Computed values

Task: estimate the LDA result for Ba2NiO4 (I4/mmm, no. 139).
Answer: density of states within about 0.2 eV of the Fermi level 1.180 states/eV per atom

Q: What does PBEsol+DMFT give for a neutral missing silicon atom (site 2 of 2) in SrLaRu2Si2 (P4mm, no. 99) (24-atom cell)?
A: The largest lasting moment of a d shell in the paramagnet is 0.072 μB and the largest instantaneous moment of a d shell is 1.428 μB.

Q: What does HSE06 give for Ca3PClI2 (P4/mmm, no. 123)?
A: The shear modulus (Hill average) is 22.81 GPa, the Young's modulus (Hill average) is 56.29 GPa, the elastic constant C11 is 84.49 GPa, the elastic constant C12 is 15.71 GPa, the elastic constant C13 is 10.90 GPa and the elastic constant C33 is 74.42 GPa.

Q: What does r2SCAN give for Sr2RuGa3(10-10) (P63/mmc, no. 194) (9.9 Å film)?
A: The mean distance to the nearest neighbour is 2.767 Å, the distance between the film's outermost nuclei is 8.469 Å and the shortest distance between two atoms is 2.523 Å.

Task: estimate the PBEsol result for neutral hydrogen at an interstitial site in ZrTa2Ir9 (P4/mmm, no. 123) (24-atom cell, from the pure elements).
Answer: formation energy 0.15 eV

Q: What does MS-PBEl give for gold-site arsenic in A15 V3Au (1 in 8)?
A: The density of states within about 0.4 eV of the Fermi level is 1.198 states/eV per atom.

Q: What does SOGGA give for MnP-type PtSi?
A: The density of states within about 0.4 eV of the Fermi level is 0.255 states/eV per atom.

Q: What does HSE12 give for tantalum-site sodium (site 1 of 2) in beta-BiTaO4 (1 in 4)?
A: The calculated widest gap near the Fermi level is 3.184 eV and the calculated gap between filled and empty levels is 3.184 eV.
In experiments on undoped BiTaO4 (P-1), the band gap is 3.06 eV (powder, UV-vis diffuse reflectance).